When Ti4NbCN4 [R3m] is calculated with PBEsol, the cell volume per atom is 9.7 Å³/atom.
We ran r²SCAN on Fe3As2O8 [P-1] and found that its cell volume per atom is 12.5 Å³/atom.
We ran PET-OMat-S (machine-learned potential) on Y5Ge3 [P63/mcm] (at 3 GPa) and found that its cell volume per atom is 24.2 Å³/atom.
When Hf3PtSe8 [P-3m1, no. 164] ((0001) plane strained biaxially by -3%) is calculated with rev-vdW-DF2, the cell volume per atom is 23.2 Å³/atom.
We ran r²SCAN on Zn2HgSe2Te [Cm, no. 8] and found that its cell volume per atom is 26.7 Å³/atom.
When FeSn4 [P4/mcc, no. 124] is calculated with PBEsol, the cell volume per atom is 22.0 Å³/atom.
We ran HSE06+D3(BJ) on C24H16S2 [P2_1, no. 4] (at 1 GPa) (remark: doubtful: the cell isn't fully relaxed) and found that its cell volume per atom is 9.4 Å³/atom. In the lab, C24H16S2 (P21) at ambient pressure shows a volume of 10.48 Å³/atom (293 K, diffraction).
When V3NbFe2 [P4/mmm] is calculated with r²SCAN (remark: doubtful), the cell volume per atom is 13.9 Å³/atom.
When HfAu4 [I4/mmm] is calculated with HSE06, the cell volume per atom is 18.2 Å³/atom.
When NiAg2CuIn2 [P3m1, no. 156] is calculated with r²SCAN, the cell volume per atom is 16.5 Å³/atom.
We ran PBEsol on perovskite Ti3AlN and found that its cell volume per atom is 13.7 Å³/atom.
We ran r²SCAN on Rh4NiPt5 [P3m1] and found that its cell volume per atom is 14.6 Å³/atom.
We ran r²SCAN on Rb2CuMnCl6 [P-3m1, no. 164] and found that its cell volume per atom is 25.6 Å³/atom.
We ran rMS-RPBEl on Mo7Ru [Im-3m] and found that its cell volume per atom is 15.4 Å³/atom.
When BaBi2PdO5 [P4/mbm, no. 127] is calculated with r²SCAN, the cell volume per atom is 15.1 Å³/atom.
We ran SevenNet-l3i5 (machine-learned potential) on La3Cu4Al4 [I-43m, no. 217] and found that its cell volume per atom is 20.6 Å³/atom.
When ordered Sr2Zn0.5Cd0.5Si2OS6 [P-4, no. 81] (ε_[100] = +2%, uniaxial) is calculated with MACE-MPA-0 (machine-learned potential), the cell volume per atom is 23.7 Å³/atom.
We ran HSE06 on CsLaSTe [R3m, no. 160] ((0001) plane strained biaxially by -3.6%) and found that its cell volume per atom is 35.8 Å³/atom.
When antiperovskite Ba3SnO [Pm-3m, no. 221] ((001) plane strained biaxially by -3%) is calculated with SCAN+rVV10, the cell volume per atom is 30.7 Å³/atom. As measured, unstrained Ba3SnO (Pm-3m) has a volume of 32.34 Å³/atom (diffraction).
We ran PBEsol on CoCu11 [C2/m, no. 12] ((010) plane strained biaxially by +3%) and found that its cell volume per atom is 11.6 Å³/atom.
When HfPt2Se3Te3 [P3m1] is calculated with r2SCAN+D3(BJ), the cell volume per atom is 24.5 Å³/atom.
We ran PBEsol on PdPtNi4B2 [Amm2, no. 38] ((001) plane strained biaxially by +1.6%) and found that its cell volume per atom is 10.4 Å³/atom.
We ran LDA on NaGeSb [P6_3mc, no. 186] and found that its cell volume per atom is 26.6 Å³/atom.
When ScPt2Au [P4/mmm, no. 123] is calculated with vdW-DF3-opt2, the cell volume per atom is 16.3 Å³/atom.